Computed values

With PBE, we obtain for AgAl3 (#123) (biaxial ε_∥ = -1%, (001) plane) a strain normal to the (001) plane of 0.492 %.

Calculations on R-Nb2O5 (under uniaxial strain of +2% in the [100] direction, other dimensions fixed) with PBE yield a mean electron mass of 0.58 m_e. As measured, Nb2O5 (α) has an electron mass of 4 m_e (oxygen-deficient, n-type, Seebeck effect).

Calculations on MnPtF6 (#148) with PBE (remark: not the ground state) yield a volume of 15 Å³/atom. Measurements on MnPtF6 (R-3) find a volume of 13.30 Å³/atom (diffraction).

Calculations on GaNbO4 (#26) with PBE yield a hole mass (harmonic mean over directions) of 3.753 m_e.

With LDA, we obtain for a sheet of HfZrTi2Se8 a work function of 5.5 eV.

Calculations on CrTiHfN3 (#156) (uniaxially strained by +1.2% along [0001]) with PBEsol yield a lattice constant a of 3.055 Å, a lattice constant c of 7.235 Å, a density of 9.097 g/cm³, a mean distance to the nearest neighbour of 2.112 Å, a shortest distance from Cr to its first shell of neighbours of 2.052 Å and a longest distance from Cr to its first shell of neighbours of 2.104 Å.

Calculations on V2NbCN2 (#6) with LDA (remark: doubtful: it includes the strain energy of another functional's geometry) yield an energy of formation of -1.0 eV/atom.

With PBE+D2, we obtain for Co3Pd2Ni3 (#6) (remark: doubtful: it includes the strain energy of another functional's geometry) an energy of formation of 0.1 eV/atom.

Calculations on In2Sb2SeSTe4 (#44) with LAK yield a density of states within about 0.2 eV of the Fermi level of 0.312 states/eV per atom.

Calculations on Au3Ag2 (P-3m1) with SevenNet-0 (machine-learned potential) yield a lowest optical phonon at the zone centre (negative if imaginary) of 25.98 cm⁻¹.

With GW (G0W0@PBE), we obtain for GaSc2N3 (P3m1) a calculated smallest direct gap of 3.208 eV.

Calculations on Ba3Fe2O5S (#123) with PBE yield a net moment of 0.8 μB/atom.

Calculations on GaScO3 (#161) with PBEsol yield a static permittivity of 18.

Calculations on PtRuGeSi (P21) with r2SCAN (remark: doubtful: it includes the strain energy of another functional's geometry) yield an energy of formation of -0.4 eV/atom.

Calculations on LuSH (#129) with PBE yield a mean electron mass of 0.35 m_e.

With PBEsol, we obtain for CsSr2AsCl2 (P-6m2) (remark: without LO-TO splitting) a top optical phonon of 184 cm-1.